{"compound": "V3Mo3RhGa", "space_group": "R3", "system": "superlattice with a 1 + 1 repeat", "method": "PET-OMat-S (machine-learned potential)", "volume [A^3/atom]": 14.5}
{"compound": "B4SbAsP2", "space_group": "Pm", "system": "superlattice with a 1 + 1 repeat", "method": "PBEsol", "volume [A^3/atom]": 13.5}
{"compound": "Ti", "space_group": "P6/mmm", "experimental value": "Ti (P63/mmc): volume 17.66 Å³/atom (diffraction)", "method": "MACE-MPA-0 (machine-learned potential)", "volume [A^3/atom]": 17.0}
{"compound": "MnCo3Al2Ga2", "space_group": "P4mm", "system": "2 + 2 superlattice", "method": "PET-OMat-S (machine-learned potential)", "volume [A^3/atom]": 12.1}